Computed values

magnesium silver tin selenide MgAg2SnSe4 (space group I-42m) | DFT-r2SCAN | average volume per atom 27 Å³ per atom
GaAl4B3Sb8 (space group Cm) | SevenNet-0 (machine-learned potential) | average volume per atom 25 Å³ per atom
intermetallic TiMnV4Mo2 (space group Pmmn) | SevenNet-l3i5 (machine-learned potential) | average volume per atom 14 Å³ per atom
lanthanum yttrium nickel germanide LaYNi2Ge4 (space group Amm2), +1.5% biaxial strain in the (001) plane | DFT-r2SCAN | average volume per atom 19 Å³ per atom
Sc3Ru2Ga (space group P4/mmm) | DFT-r2SCAN | average volume per atom 17 Å³ per atom
MnPdNi4 (space group F-43m), spins parallel | DFT (LDA) | average volume per atom 11 Å³ per atom
U2Ni2In (space group P4/mbm), +2.4% biaxial strain in the (001) plane | DFT (LDA) | average volume per atom 18 Å³ per atom
C10H12N2O8S2 (space group P-1) | PET-OMat-S+D3(BJ) (machine-learned potential) | average volume per atom 10 Å³ per atom [lab value: volume = 10.53 Å³/atom (diffraction)]
As2S3 (space group P-1), +1.5% uniaxial strain along [010] | HSE06+D3 | average volume per atom 26 Å³ per atom [lab value: unstrained As2S3 (P-1): volume = 24.42 Å³/atom (diffraction)]
MnGeF6 (space group P-1) | HSEsol | average volume per atom 13 Å³ per atom
InAl5SbAs5 (space group P3m1), at 4 GPa | PET-OMAD-S (machine-learned potential) | average volume per atom 23 Å³ per atom
Ag2GeSSe2 (space group Cmc21) | DFT-PBEsol | average volume per atom 24 Å³ per atom
Sr2CaAsPO8 (space group R3m) | DFT-r2SCAN | average volume per atom 13 Å³ per atom
intermetallic WAgCoCu (space group F-43m) | DFT-r2SCAN (remark: doubtful) | average volume per atom 14 Å³ per atom
intermetallic TiAl7 (space group Fm-3m) | EAM (force field) | average volume per atom 17 Å³ per atom
In5BP6 (space group C2/m) | AM05 | average volume per atom 19 Å³ per atom
TiGeSi2O8 (space group P3) | DFT-PBEsol | average volume per atom 18 Å³ per atom
Be3ZnTe3S (space group R3m) | DFT-PBEsol | average volume per atom 21 Å³ per atom
Mn2AlGaGe2 (space group Imma), no spin | DFT-PBEsol | average volume per atom 14 Å³ per atom
intermetallic LaPb (space group Pm-3m) | DFT-r2SCAN | average volume per atom 33 Å³ per atom
C9H6AuClN3PS3 (space group P-1), at 4 GPa | PET-OMat-S+D3(BJ) (machine-learned potential) | average volume per atom 12 Å³ per atom [lab value: C9H6AuClN3PS3 (P-1) at ambient pressure: volume = 14.03 Å³/atom (100 K, diffraction)]
sodium chromium sulfide NaCrS2 (space group P-3m1) | revTPSS | average volume per atom 18 Å³ per atom [lab value: NaCrS2 (R-3m): volume = 17.67 Å³/atom (4 K, diffraction)]
C7H5Br2NO2 (space group P-1), at 2 GPa | r²SCAN+D3(BJ) | average volume per atom 11 Å³ per atom [lab value: C7H5Br2NO2 (P-1) at ambient pressure: volume = 12.35 Å³/atom (293 K, diffraction)]
SrBaZrVO6 (space group F-43m) | PET-OMat-S (machine-learned potential) | average volume per atom 14 Å³ per atom